We ran PET-OMat-S (machine-learned potential) on a neutral La-on-Pt antisite in CaLaPt2Ni6B2 (P6/mmm) (36-atom cell, from the pure elements) and found that its formation energy is 0.74 eV.
We ran GGA-PBEsol on a hafnium substitutional on molybdenum in wolframite-type magnesium molybdate (1 in 4) and found that its substitution energy is 0.80 eV.
We ran LDA on a gold substitutional on magnesium (13-fold site) in Ag₂Mg₃Rh (P4/mmm) (1 in 12) and found that its density of states within about 0.4 eV of the Fermi level is 0.327 states/eV per atom.
When the Al₃CoNi₂Ru₂ (11-20) surface (R3m) (6.1 Å film) is calculated with r2SCAN+rVV10, the net magnetic moment is 0.44 μB/atom.
We ran rVV10 on a lead substitutional on lithium in α-lithium magnesium nitride (F-43m) (1 in 16) (remark: doubtful: the moment doesn't fit the electron count, so bands are partly filled on this k-mesh) and found that its calculated widest gap near the Fermi level is 0.896 eV and its calculated gap between filled and empty levels is 0.000 eV. In the lab, undoped LiMgN (alloy, Fm-3m) shows a band gap of 3.3 eV.
We ran HSEsol on the Al₈Mo₃ (100) surface (C2/m) (4.5 Å film) and found that its density of states within about 0.2 eV of the Fermi level is 0.439 states/eV per atom.
When MoReS₂Te₂ (Imm2) is calculated with LDA, the density of states within about 0.4 eV of the Fermi level is 0.431 states/eV per atom.
We ran r2SCAN+rVV10 on S substituting for I in InTeI (C2/m) (1 in 12) and found that its net spin moment of the cell is 1 μB and its largest spin moment on one atom is 0.476 μB.